Calculated properties

## TaGeSi (P4/nmm, tetragonal)
r2SCAN results
heat of formation: -0.3 eV per atom

## Ti3AlGe (Pm-3m)
PBE results
heat of formation: 0.3 eV per atom

## SnSi3 (R3m, rhombohedral)
r2SCAN results
heat of formation: 0.1 eV per atom

## ZrIr2Zn (Fm-3m, cubic)
LDA results
heat of formation: -0.6 eV per atom

## anatase TiO2 (I41/amd)
LAK results
remark: doubtful: it includes the strain energy of another functional's geometry
heat of formation: -3.4 eV per atom
observed: formation enthalpy = -938.7 kJ/mol (anatase, 298 K)

## WMoIrPt (Pmm2, orthorhombic)
r2SCAN results
heat of formation: -0.3 eV per atom

## CrB-type ScSi
r2SCAN results
heat of formation: -0.9 eV per atom

## ScGaAl2N4 (R3m, rhombohedral)
PBEsol results
heat of formation: -1.2 eV per atom

## TaInS2 (P-6m2, hexagonal)
PBEsol results
heat of formation: -1.0 eV per atom

## Al3Cu (Pm-3m)
PET-OMAD-S (machine-learned potential) results
heat of formation: 0.0 eV per atom

## GaBNP (P3m1, trigonal)
PBEsol results
heat of formation: -0.5 eV per atom

## SiTi3N2 (Amm2, orthorhombic)
PBEsol results
heat of formation: -1.1 eV per atom

## Rb2SiF6 (Fm-3m)
PBEsol results
heat of formation: -3.2 eV per atom
observed: formation enthalpy = -2838 kJ/mol (single crystal, 298 K)

## BV2 (P-3m1, trigonal)
PBEsol results
heat of formation: -0.2 eV per atom

## 3C-SiC (F-43m, cubic)
PBE+D3(BJ) results
remark: doubtful: it includes the strain energy of another functional's geometry
heat of formation: -0.4 eV per atom
observed: formation enthalpy = -0.379 eV per atom (give or take 0.033, at 298 K)

## TiWTaC (P-6m2, hexagonal)
WC results
remark: doubtful: it includes the strain energy of another functional's geometry
heat of formation: -0.3 eV per atom

## ScCu2 (I4/mmm, tetragonal)
LDA results
heat of formation: -0.3 eV per atom

## CoCuAl3 (P3m1, trigonal)
PBEsol results
heat of formation: -0.4 eV per atom

## RuCu2Al3 (P4/mmm)
PBEsol results
heat of formation: -0.4 eV per atom

## CdPbSe2 (P-4m2, tetragonal)
PBEsol results
heat of formation: -0.4 eV per atom

## Rb4Br3F (Pm-3m, cubic)
PBE results
heat of formation: -2.0 eV per atom

## K3Ba (Fm-3m, cubic)
optB88-vdW results
heat of formation: 0.1 eV per atom

## Al2GaN3 (Immm, orthorhombic)
MACE-MPA-0 (machine-learned potential) results
heat of formation: -0.8 eV per atom

## RbICl2 (R-3m, rhombohedral)
r2SCAN results
heat of formation: -1.3 eV per atom
observed: RbICl2 (Pnma): formation enthalpy = -491.3 kJ/mol, or -1.273 eV/atom (powder, reaction calorimetry with aqueous silver nitrate)